Q: What does DFT-PBEsol give for the tetragonal Fe2CoO3(001) surface (space group No. 139) (thickness t = 19.0 Å)?
A: The work function Φ is 3.97 eV.

Q: What does SCAN give for rhombohedral InGaNAs (space group No. 160)?
A: The N(E) within ~0.4 eV of E_F is 0.253 states/eV per atom.

Q: What does revTPSS give for Ge substituting for B in AlBSb2 (space group R3m) (1 in 7) (remark: doubtful: it includes the strain energy of another functional's geometry)?
A: The substitutional energy is -0.98 eV.

Task: estimate the DFT-PBE result for a neutral Si vacancy (site 1 of 2) in HfZrSi2O8 (space group I-4m2) (36-atom cell).
Answer: average nearest-neighbor outward relaxation at the defect site 0.070 Å and largest displacement of a host atom 0.107 Å

Task: estimate the DFT-PBE result for a neutral C vacancy defect (next to 1 Ga and 3 V) in rhombohedral GaVC2 (space group No. 160) (28-atom cell, chemical potentials of the pure elements).
Answer: E_form 1.44 eV

Task: estimate the DFT-PBE result for the (11-20) surface of K4BePAs (space group R3m) (5.7 Å film).
Answer: E_surf 0.23 J/m^2

Task: estimate the DFT-PBE result for the (11-20) surface of Ge3C (space group P3m1) (7.2 Å film).
Answer: electron affinity (EA) 4.19 eV

Q: What does DFT (LDA) give for a 2D sheet of 4H-cadmium diiodide (3-layer-thick film)?
A: The orientationally averaged effective hole mass (harmonic average) is 0.579 m0.

Task: estimate the SevenNet-l3i5 (machine-learned potential) result for the rock-salt aluminium nitride(110) surface (thickness t = 10.0 Å).
Answer: E_surf 3.06 J/m^2

Task: estimate the DFT (r2SCAN) result for the monoclinic RuCoGeSi(100) surface (space group No. 4) (thickness t = 4.6 Å).
Answer: net magnetization 0.21 Bohr magnetons per atom

Q: What does DFT-PBEsol give for a N substitutional on S in a sheet of MoSSe (+1% in-plane biaxial strain, 1 in 12 substituted) (remark: doubtful)?
A: The electron affinity (EA) is 4.84 eV.

Q: What does DFT-PBE give for a (111)-cut slab of cadmium difluoride (ca. 10 Å thick, outermost fluorine exchanged for hydrogen)?
A: The valence band maximum below the vacuum level is 5.60 eV.

Q: What does hybrid DFT (HSE06) give for cubic Zn4Te3S (space group No. 215)?
A: The calculated bandgap is 1.89 eV.

Q: What does DFT-PBEsol give for the orthorhombic Ti8CN3(100) surface (space group No. 65) (thickness t = 10.4 Å)?
A: The E_surf is 2.63 J/m^2.

Q: What does DFT (r2SCAN) give for the rock-salt indium(II) selenide(110) surface (space group No. 225) (thickness t = 6.3 Å) (remark: doubtful)?
A: The N(E) within ~0.2 eV of E_F is 0.322 states/eV per atom.

Task: estimate the DFT-PBEsol result for PbSn2SSe2 (space group P-3m1).
Answer: volume per atom 25.9 Å³/atom

Task: estimate the AM05 result for monoclinic Cs3La2LuS6 (space group No. 12) (remark: doubtful: it includes the strain energy of another functional's geometry).
Answer: alloy formation enthalpy from the R-3m parent compounds CsLuS2 and CsLaS2 11.14 meV per atom

Q: What does DFT-PBEsol give for orthorhombic La2Co3 (space group No. 64)?
A: The cell parameter a is 4.710 Å, the b lattice parameter is 10.12 Å, the c is 7.586 Å, the density is 8.348 g/cm³, the mean nearest-neighbour distance is 2.578 Å and the smallest interatomic separation is 2.355 Å.
Measurements on it find a = 4.853, b = 10.35, c = 7.801 Å (on the paper's own axes).

Task: estimate the PET-OMat-S (machine-learned potential) result for a neutral As vacancy defect (site 3 of 6) in triclinic InGaAs2 (space group No. 1) (24-atom cell, chemical potentials of the pure elements).
Answer: E_form 2.24 eV

Task: estimate the DFT (LDA) result for a 2D sheet of MoWSe4.
Answer: valence band maximum below the vacuum level 5.47 eV

Q: What does DFT-PBEsol give for monoclinic InGaAl2O6 (space group No. 8)?
A: The K_0 is 161 GPa.

Task: estimate the DFT (r2SCAN) result for a S substitutional on P (site 1 of 3) in monoclinic Al2PAs (space group No. 6) (16.7% S-doped).
Answer: cell parameter a 6.827 Å, b lattice parameter 3.949 Å, c 9.581 Å, average distance from the dopant site to its 4 nearest neighbors 2.453 Å and ΔV_atom/V_atom -0.511 %

Q: What does DFT-PBE give for an Ag substitutional on Cu in Heusler LuCu2In (12.5% Ag-doped)?
A: The N(E) within ~0.4 eV of E_F is 0.365 states/eV per atom.

Q: What does GFN1-xTB (tight binding) give for Ti4CN (space group F222)?
A: The alloy formation enthalpy from the I41/amd parent compounds Ti2N and Ti2C is -12.39 meV per atom.

Task: estimate the revTPSS result for fergusonite YNbO4 (space group C2/c) (remark: doubtful: it includes the strain energy of another functional's geometry).
Answer: enthalpy of formation -3.19 eV per atom

Q: What does hybrid DFT (HSE06) give for a 2D sheet of CdCl2-type cobalt dichloride (1-layer)?
A: The maximum local spin moment is 2.668 Bohr magnetons.

Q: What does DFT-PBE give for a (100)-cut slab of HfTiSi2 (thickness: approx. 7 Å, indexing: ordered cell, substitution: V for outermost Ti)?
A: The N(E) within ~0.2 eV of E_F is 0.646 states/eV per atom, the electron spin polarization in an energy window around E_F is 17.82 % and the maximum local spin moment is 1.323 Bohr magnetons.

Task: estimate the EAM (force field) result for the orthorhombic FePt2Ni(110) surface (space group No. 47) (thickness t = 4.3 Å) (remark: doubtful).
Answer: E_surf 2.39 J/m^2

Task: estimate the PBE+D3 result for orthorhombic InGa2P3 (space group No. 36) (remark: doubtful: it includes the strain energy of another functional's geometry).
Answer: alloy formation enthalpy from the P63mc parent compounds GaP and InP 6.327 meV per atom

Q: What does MACE-MPA-0 (machine-learned potential) give for MnP-type palladium monogermanide?
A: The volume per atom is 16.5 Å³/atom.
Experiment gives it a volume of 15.75 Å³/atom (diffraction).

Q: What does MACE-MPA-0+D3(BJ) (machine-learned potential) give for a neutral Li vacancy (4-fold site) in alpha-LiH2N (space group I-4) (32-atom cell, from the pure elements)?
A: The E_form is 2.24 eV.

Task: estimate the DFT-PBEsol result for tetrataenite (NiFe).
Answer: net magnetization 1.62 Bohr magnetons per atom
In the lab, Fe0.5Ni0.5 (alloy, Fm-3m) shows a saturation moment per atom of 1.65 μB (magnetisation).